Slack's formula on r2SCAN+rVV10's elastic constants run on Sn₂Ba₃ [P4₃2₁2] finished: lattice thermal conductivity at room temperature from the Slack model = 1.4 W/m·K
r2SCAN+U+rVV10 run on orthorhombic TiCaO₃ [Pnma] finished: calculated bandgap energy = 3.0 eV; vs experimental value: band gap 3.3 eV (powder, diffuse reflectance)
r2SCAN+rVV10 run on NbCoO₄ [C2/m] finished: Wulff shape elongation = 1.118, particle flatness (Wulff model) = 1.07, surface area fraction of the dominant form on the equilibrium crystal shape = 28 %, mean specific surface energy of the Wulff polyhedron = 1.38 J m-2, energy of formation of a 5 nm nanocrystal = -2.096 eV/atom, particle sphericity from the Wulff construction = 0.88
DFT (r2SCAN) run on Al₂Pd [Fm-3m] finished: modulus of elasticity in shear = 38 GPa, Young's modulus = 103 GPa
r2SCAN+rVV10 run on AuBi₂₄Sb₇S₄₈ (1 -1 1) surface [P1] (remark: may be polar) finished: surface formation energy = 0.5 J m-2
DFT (r2SCAN) run on Hf₄ScN₅ [R-3m], dilute In impurity finished: solution energy of In on the Hf site = 2.82 eV, E_sol(In_Hf) at the solubility limit = 2.82 eV, volume change per In atom substituting for Hf = 2.4 Å3
DFT (r2SCAN) run on ScHgCsTe₃ [Cmcm] finished: crystallographic density Dx = 5.84 g/cm3, energy relative to competing phases = 11 meV per atom, atomization energy per atom = 3.05 eV/atom
r2SCAN+rVV10 run on Ni₃W [Pmmn] finished: V/N = 11 Å³/atom
DFT (r2SCAN) run on PdNi₇Si₈ [P-1], S in an interstitial position finished: V(host + one S atom) − V(host) = 20.0 Å3, change in total magnetization of the cell upon insertion of one S atom = 0.00 Bohr magnetons
DFT (r2SCAN) run on LuBi7Sb8O32 [C2] finished: crystallographic density Dx = 8.31 g/cm3, energy relative to competing phases = 18 meV per atom, atomization energy per atom = 4.34 eV/atom
r2SCAN+rVV10 run on 6H-Ta₂Ba₄O₉ [P6₃/m] finished: crystallographic density Dx = 6.69 g/cm3, energy relative to competing phases = 0 meV per atom, atomization energy per atom = 6.70 eV/atom
DFT (r2SCAN) run on Cd₂SiTe₄ [I-4] finished: V/N = 33 Å³/atom
the study of doping limits (r2SCAN, against HSE06's band edges) run on chalcopyrite AlLiTe₂ finished: depth of the n-type pinning level below the bottom of the conduction band = 0.86 eV, Fermi-level limit for hole doping, measured upward from the top of the valence band = 0.29 eV
r2SCAN+rVV10 run on GdO(NO3) [Aem2] finished: largest local moment = 6.84 Bohr magnetons, Js = 0.00 T, E(lowest non-FM order) − E(FM) = -4 meV per magnetic atom
DFT (r2SCAN) run on Hf5Zr5Ga6 [Amm2], (120) surface finished: surface formation energy = 2.0 J m-2
DFT (r2SCAN) run on Li4PdSn [Cmcm] finished: magnetic moment per atom = 0.0 μ_B/atom
r2SCAN+U run on RhNi₁₅Si₈O₃₂ [P-1] finished: enthalpy of formation = -2.0 eV/atom
HSE06 (on a learned potential's structures, which DFT didn't relax again where its forces were small, with any size correction from that potential's own relaxations, and in HSE06's lattice) run on geikielite (TiMgO₃) finished: HSE06 diffusion barrier for interstitial hydrogen along the most favourable path = 0.655 eV
r2SCAN+U run on CdV2O4 [I41/a] finished: bulk elastic modulus = 173 GPa
DFT (r2SCAN) run on MoIn₈Mg₇F₄₀ [P-1] finished: V/N = 13 Å³/atom
r2SCAN+rVV10 run on AuHf6Mo11O48 [P1] (remark: the magnetic order is undecided) finished: largest local moment = 0.84 Bohr magnetons, Js = 0.01 T, E(lowest non-FM order) − E(FM) = 0.0 meV per magnetic atom
DFT (r2SCAN) run on Al₃Ca₃SbSi₂O₁₄ [P321] finished: crystallographic density Dx = 3.66 g/cm3, energy relative to competing phases = 3 meV per atom, atomization energy per atom = 6.07 eV/atom
RPA, on RPBE's structures run on WNb (0 1 0) surface [Cmmm], sites: 1 finished: nitrogen adsorption energy in the random phase approximation = -2.10 eV
DFT (r2SCAN) run on YRe2 [P63/mmc] finished: enthalpy of formation = -0.2 eV/atom; vs experimental value: formation enthalpy -32.45 kcal/mol (298 K)